With r2SCAN, we obtain for ZrVSi (P4/nmm) a ΔEf of -0.81 eV/atom.

With r2SCAN, we obtain for Ga₃InTe₄ (P6₃mc) a ΔEf of -0.44 eV/atom.

Calculations on Zr₄Mg₂O (C2/m) with r2SCAN yield a ΔEf of -0.77 eV/atom.

With r2SCAN, we obtain for CrP₂Se₆ (R3) a ΔEf of -0.29 eV/atom.

Calculations on PtLa₂Ge (Amm2) with r2SCAN yield a ΔEf of -1.10 eV/atom.

With r2SCAN, we obtain for NbTa₃C (C2/m) a ΔEf of -0.33 eV/atom.

With r2SCAN, we obtain for Cu₆Ca₂P₅ (I4/mmm) a ΔEf of -0.55 eV/atom.

With r2SCAN, we obtain for MnPdCr4S8 (F-43m) a ΔEf of -0.94 eV/atom.

With r2SCAN, we obtain for delafossite InAgO₂ (R3̄m) a ΔEf of -1.24 eV/atom.

With r2SCAN, we obtain for SrC₂O₂N₂ (R3c) a ΔEf of -1.37 eV/atom.

Calculations on ScAgRb₂F₆ (Fm3̄m) with r2SCAN yield a ΔEf of -3.20 eV/atom.

Calculations on Ba2Tl3Sn (Cm) with r2SCAN yield a ΔEf of -0.53 eV/atom.

With r2SCAN, we obtain for SnGeSi₂ (I4̄2d) a ΔEf of 0.10 eV/atom.

Calculations on Zr₅As₂Te₄ (R3̄m) with r²SCAN+D4 yield a ΔEf of -1.16 eV/atom.

Calculations on SnPbTeSe (R3m) with vdW-DF3-opt2 yield a ΔEf of -0.42 eV/atom.

Calculations on α-NbO2 (I41/a) with HSE06 yield a ΔEf of -2.65 eV/atom. In the lab, NbO2 (I41/a) shows a formation enthalpy of -796.6 kJ/mol, or -2.752 eV/atom (298 K).

With r2SCAN, we obtain for NiCoZr₂ (Fm3̄m) a ΔEf of -0.30 eV/atom.

With r²SCAN+U, we obtain for WVO₄ (Pbcn) a ΔEf of -2.28 eV/atom.

With r²SCAN+rVV10, we obtain for wurtzite MgSe a ΔEf of -1.45 eV/atom. Experiment gives MgSe (phase not stated) a formation enthalpy of -272.9 kJ/mol.

With r2SCAN, we obtain for L21 MnNi₂Sb a ΔEf of -0.19 eV/atom.

Calculations on SrCa2CdO4 (Cmmm) with r2SCAN yield a ΔEf of -2.65 eV/atom.

Calculations on CdI2-type SiS₂ with r²SCAN+rVV10 yield a ΔEf of -0.66 eV/atom. When SiS2 (Ibam) is measured, the formation enthalpy is -250 kJ/mol (298 K, thermochemical tables).

Calculations on ErRbO₂ (R3̄m) with r²SCAN+rVV10 yield a ΔEf of -3.07 eV/atom.

With r2SCAN, we obtain for Dy₄SrBaO₈ (Pmc2₁) a ΔEf of -3.63 eV/atom.

With r2SCAN, we obtain for Nd₂SrO₄ (Fd3̄m) a ΔEf of -3.38 eV/atom.

Calculations on SrLi₂SiTe₄ (I4̄2m) with r2SCAN yield a ΔEf of -1.01 eV/atom.

Calculations on Ti₄LaSr₂NaO₁₂ (P4̄2m) with HSE06 yield a ΔEf of -3.22 eV/atom.

Calculations on PrAg2Si2 (I4/mmm) with r2SCAN yield a ΔEf of -0.47 eV/atom.

With r2SCAN, we obtain for ZnSmPO (R3̄m) a ΔEf of -2.06 eV/atom.

Calculations on ScPtSi (Pnma) with r2SCAN yield a ΔEf of -1.27 eV/atom.

With r2SCAN, we obtain for HfS (P4/nmm) a ΔEf of -1.45 eV/atom.

Calculations on C40 TaGe₂ with optB86b-vdW yield a ΔEf of -0.25 eV/atom.